First-principles data

## C7H6N4Te (P-1)
HSE06+D3(BJ) results
theoretical VBM–CBM gap: 2.24 eV

## Ti3ZrO8 (P-42m)
M06-SX results
theoretical VBM–CBM gap: 4.70 eV

## Al2Ga2N3P (Cm)
MS2 results
theoretical VBM–CBM gap: 0.00 eV

## strontium scandium carbide (Sr4Sc2C) (I4_1/amd)
WC results
theoretical VBM–CBM gap: 0.00 eV

## Hf3Mn2Ag (P4/mmm), at 15 GPa
HSEsol results
theoretical VBM–CBM gap: 0.00 eV

## C3H5N5 (P2_1/c)
mTASK results
theoretical VBM–CBM gap: 4.79 eV

## AgCN (R3m), under biaxial strain of +1% in the (11-20) plane, other dimensions fixed
evGW0@r²SCAN results
theoretical VBM–CBM gap: 6.25 eV

## MnPt4Li3 (Pmmm)
HSE06 results
theoretical VBM–CBM gap: 0.00 eV

## NbLa4Se2S (Fmmm), with the lattice vectors of La4SbSe2S
r2SCAN results
theoretical VBM–CBM gap: 0.00 eV

## scandium indium sulfide (ScInS2) (P-3m1)
SG4 results
theoretical VBM–CBM gap: 0.00 eV

## Ag2Ir5 (I4/mmm)
LDA results
theoretical VBM–CBM gap: 0.00 eV

## indium gallium phosphide (InGaP2) (P3m1), -3% (0001) biaxial strain
PBEsol results
theoretical VBM–CBM gap: 0.67 eV
experiment: InGaP2 (phase not stated): band gap 1.83 eV (p-type layer in tandem cell)

## scandium aluminum nitride (ScAl3N4) (R3m), -0.75% (11-20) biaxial strain
DD-r²SCANH results
theoretical VBM–CBM gap: 4.84 eV

## hafnium tantalum platinum sulfide (HfTa2Pt2S10) (C2/m), under biaxial strain of +4.5% in the (001) plane, other dimensions fixed
BEEF-vdW results
theoretical VBM–CBM gap: 0.00 eV

## cobalt iridium fluoride (CoIrF6) (P-3)
PBEsol results
theoretical VBM–CBM gap: 0.00 eV

## AlInPSb (P2_1/m)
LDA results
theoretical VBM–CBM gap: 0.00 eV

## C2H6Cl5SeTa (Cmc2_1)
HSE06+D3 results
theoretical VBM–CBM gap: 3.32 eV

## cesium beryllium arsenide (Cs4BeAs2) (R-3m)
HSE12s results
theoretical VBM–CBM gap: 1.42 eV

## Ga5N4Sb (R3m)
vdW-DF-cx results
theoretical VBM–CBM gap: 0.00 eV

## copper gold aluminum selenide (CuAuAl2Se4) (I-4)
HSE06 results
theoretical VBM–CBM gap: 1.77 eV

## Cd3S2Te (Cm), +4.5% biaxial strain in the (001) plane, other dimensions held
PBEsol+D3(BJ) results
theoretical VBM–CBM gap: 0.41 eV

## Mo3VTe8 (Pmm2)
r2SCAN results
theoretical VBM–CBM gap: 0.00 eV

## C12H12S4 (P2_1/c), P = 4 GPa
SCAN results
theoretical VBM–CBM gap: 1.25 eV

## barium copper oxide (BaCu2O2) (I4_1/amd), under biaxial strain of +3% in the (001) plane, other dimensions fixed
PBEsol results
theoretical VBM–CBM gap: 1.20 eV

## anti-NiAs-type NbN, ε_[11-20] = -1.5%, uniaxial
HISS+SOC results
theoretical VBM–CBM gap: 0.00 eV
experiment: unstrained NbN (Fm-3m): band gap 0 eV (a metal, no gap)

## Zn2Ni4RuCoC2 (I4/mmm)
SCAN results
theoretical VBM–CBM gap: 0.00 eV

## Ti2WCr3 (P4/mmm)
vdW-DF-cx results
theoretical VBM–CBM gap: 0.00 eV

## Ba-Sr-Pt-Pb compound BaSrPt2Pb6 (Amm2), with the lattice vectors of BaSrPt2Sn6
PBEsol results
theoretical VBM–CBM gap: 0.00 eV

## Pd-Cu-Sn compound Pd4Cu3Sn2 (C2/m), -1% (100) biaxial strain
HISS results
theoretical VBM–CBM gap: 0.00 eV

## Cr2OSBr2 (Pmmn), at 1 GPa
HSE06 results
theoretical VBM–CBM gap: 2.09 eV

## ScInB2N4 (P3m1)
GW (G₀W₀@r²SCAN) results
theoretical VBM–CBM gap: 2.25 eV

## cobalt palladium tin antimonide (Co6Pd2Sn3Sb) (Pmm2)
HSE06 results
theoretical VBM–CBM gap: 0.00 eV